When chalcopyrite CuAlS2 in I-42d (-1% uniaxial strain along [001]) is calculated with LDA, the strain energy E$_s$ is 0.339 meV/atom and the tension-positive uniaxial stress is -0.609 GPa.
We ran PBEsol+D3(BJ) on tetragonal MgF$_2$ (at 10 GPa) and found that its theoretical band gap E$_g$ is 7.5 eV. Experimentally, MgF2 (P42/mnm) at ambient pressure has a band gap of 12.0 eV.
When Ta$_2$NbN$_3$ in #25 (+3% uniaxial strain along [010]) is calculated with GGA-PBEsol, the N(E) within ~0.4 eV of E$_F$ is 0.123 states/eV per atom, the strain energy E$_s$ is 13.03 meV/atom and the tension-positive uniaxial stress is 12.52 GPa.
We ran PET-OMat-S (machine-learned potential) on CrMnTe$_2$ in #58 and found that its wavenumber of the lowest-lying optical phonon at the Brillouin zone centre (negative if imaginary) is 51.92 cm^-1.
We ran GGA-PBEsol on Hg$_4$SeTe$_3$ in #115 and found that its lattice parameter a is 4.562 angstrom, its c-axis lattice parameter is 12.75 angstrom, its theoretical density is 7.907 g/cm³ and its mean nearest-neighbour (NN) spacing is 2.769 angstrom.
We ran PBE0 on InScN$_2$ in #156 (P3m1 order with 25% unlike pairs) and found that its theoretical band gap E$_g$ is 2.9 eV.
We ran mBJ on LaLuScAlO$_6$ in #146 and found that its hole effective mass m$_h$* harmonically averaged over directions is 2.034 mₑ.
We ran GGA-PBEsol on InAlNSb in #156 and found that its atomic volume is 21 A^3/atom.
When BaS in P63/mmc is calculated with PBE+D3, the theoretical band gap E$_g$ is 2.3 eV. Experiment gives BaS (Fm-3m) an optical gap of 3.88 eV (at an unstated temperature).
When epsilon-Ag$_3$Sn in #59 is calculated with BLYP, the atomic volume is 21 A^3/atom. When Ag3Sn (Pmmn) is measured, the volume is 18.49 Å³/atom (diffraction).
When tetragonal PbTiO3 in P4mm (at 2.5 GPa) is calculated with GGA-PBEsol, the lattice parameter a is 3.881 angstrom, the c-axis lattice parameter is 4.042 angstrom, the theoretical density is 8.267 g/cm³, the mean nearest-neighbour (NN) spacing is 2.009 angstrom, the smallest first-neighbour distance of lead is 2.533 angstrom and the longest Pb–neighbour distance in the first coordination sphere is 2.766 angstrom. Measurements on PbTiO3 (tetragonal perovskite, P4mm) at ambient pressure find a = 3.902, c = 4.156 Å (single crystal, 298 K, neutron diffraction). Measurements on PbTiO3 (tetragonal, P4mm) at ambient pressure find a density of 7.999 g/cm³ (single crystal).
We ran MACE-MPA-0 (machine-learned potential) on Zn$_2$SeTe in #156 and found that its shear modulus (VRH average) is 21.70 GPa, its E$_{VRH}$ is 56.69 GPa, its c$_{11}$ is 79.70 GPa, its c$_{12}$ is 38.82 GPa, its c$_{13}$ is 26.38 GPa and its c$_{33}$ is 95.41 GPa.